DFT results

Crystal, Space group, System, Method, Remark, Result, measured
Te6As3P5, Pm, -, rev-vdW-DF2, -, "electronic density of states near the Fermi level (within about 0.4 eV) 0.223 states/eV per atom; energy of mixing ΔE_mix (reference states: Te3As4 and Te3P4, both in space group R-3m) -0.354 meV atom⁻¹", -
La2ScTe2S2, I4/mmm, "neutral Te-on-S antisite, 35-atom cell", r2SCAN+SOC, -, electronic density of states near the Fermi level (within about 0.4 eV) 0.704 states/eV per atom, -
Mg3Y3AgZn2(10-10) surface, P-62m, 19.4 Å thin film, DFT-PBEsol, -, WF 3.16 eV, -
AgF2, I4/mcm, -, hybrid DFT (HSE06), -, "calculated direct gap E_g,dir 1.081 eV", "AgF2 (alpha-AgF2, Pbca): band gap 2.2 eV (ceramic, spectroscopic ellipsometry)"
Pd2Au3In3, P31m, "neutral point defect Au_Pd, 24-atom supercell, elemental reference states", PET-OMat-S (machine-learned potential), -, defect formation energy 0.82 eV, -
HfZr4NbN6, P3m1, "neutral point defect V_Zr (site 3 of 4), 36-atom supercell, elemental reference states", optB86b-vdW, doubtful: it includes the strain energy of another functional's geometry, defect formation energy 2.75 eV, -
Hf2VS4Te2, C2/m, "sheet, 2 layers", DFT (LDA), -, spin polarisation in the vicinity of the Fermi level 75.48 %; maximum site-projected spin moment 1.339 Bohr magnetons, -
ordered Si0.5Ge0.125Sn0.375, Amm2, "neutral point defect V_Si (site 1 of 3), calculated in a cell of 32 atoms", DFT (r2SCAN), -, calculated E_gap (HOMO-LUMO) 0.000 eV, -
Ba2BiSbO6, C2/m, -, OFR2, doubtful: it includes the strain energy of another functional's geometry, formation energy -2.14 eV per atom, -
NbAu4(101) surface, I4/mmm, 5.7 Å thin film, SOGGA, -, calculated band gap E_g 0.00 eV, -
SrCrF4, I4/mcm, -, hybrid DFT (HSE06), -, calculated largest spacing between adjacent energy levels near the Fermi level 4.307 eV; calculated E_gap (HOMO-LUMO) 4.307 eV; maximum site-projected spin moment 3.290 Bohr magnetons, -
ordered Mg0.25Zn0.75S(010) surface, Cm, 3.8 Å thin film, DFT-PBEsol, -, valence band maximum below the vacuum level 6.39 eV, -